Calculated properties

FeIr3 (P63/mmc), same cell size and shape as WIr3 | LDA (VWN) | total magnetic moment per atom: 0.67 μB/atom
Ir7RhNi2 (P3m1), under uniaxial strain of +3% in the [0001] direction | PBEsol (remark: doubtful: the average over energy may be far from the value at the Fermi level itself, and can even change the other way) | N(E) within ~0.2 eV of EF: 1.461 states/eV per atom
Cs2InSb (P21/m) | RS-DDH | calculated direct gap Eg,dir: 0.970 eV
2H delafossite InAgO2 | PBEsol | average volume per atom: 14.7 A^3/atom; vs experiment: InAgO2 (R-3m): volume 14.63 Å³/atom (diffraction)
Na4Si3Ge (Pmm2), -0.5% biaxial strain parallel to (010) | r²SCAN-L | calculated energy gap: 0.00 eV
Fe10Ga5Sn (Immm) | WC | N(E) within ~0.4 eV of EF: 0.902 states/eV per atom | spin polarisation of the electronic states near the Fermi level: -52.05 % | largest atomic spin magnetic moment: 2.147 μB
ScGaNb2O8 (P-1) | HSE06 | calculated energy gap: 4.88 eV
HfTi3Si2C6 (P3m1) | r²SCAN | calculated energy gap: 1.00 eV
Ir8Cu (I4/mmm) | PET-OMat-S (machine-learned potential) | incompressibility: 300 GPa
NbVReMoB4 (Amm2), +1% biaxial strain parallel to (100) | vdW-DF-cx | calculated energy gap: 0.00 eV
Sc3Pd4Zn2 (C2/m) | PBEsol | E_form: -0.76 eV atom⁻¹
Mg6SnO8 (Fm-3m), -1.5% biaxial strain in the (001) plane | r²SCAN | ΔE vs. the undeformed cell: 4.395 meV per atom | average in-plane stress (σxx + σyy)/2 (tensile > 0): -4.391 GPa